Crystal; Symmetry; Functional; V/N [Å³/atom]; experiment
Ti4Ge2Ni5Si; C2, No. 5; DFT (PBEsol); 13; -
WC-type MoC; -; DFT (PBE); 10; -
ordered Ga0.5Al0.5P0.5Sb0.5; R3m, No. 160; DFT (PBE); 25; -
h-TiAl2; -; r2SCAN meta-GGA; 16; volume 16.09 Å³/atom (diffraction)
Pt3Li3ZnSn; Pmm2, No. 25; DFT (PBEsol); 15; -
W4Cr; R-3m, No. 166; DFT (PBE); 15; -
O3-NaCoO2; -; MACE-MPA-0 (machine-learned potential); 10; -
clinopyroxene MgGeO3; C2/c, No. 15; PET-MAD-S 1.6 (machine-learned potential); 11; volume 10.88 Å³/atom (293 K, diffraction)
MgNiH3; Pm-3m, No. 221; MACE-MPA-0 (machine-learned potential); 7; -
CaN2; I4/mmm, No. 139; MACE-MPA-0 (machine-learned potential); 13; -
beta-TaNO; P21/c; DFT (PBE); 11; volume 10.76 Å³/atom (diffraction)
ordered HgAl1.5In0.5Se4; C2, No. 5; PET-OMAD-S (machine-learned potential); 26; -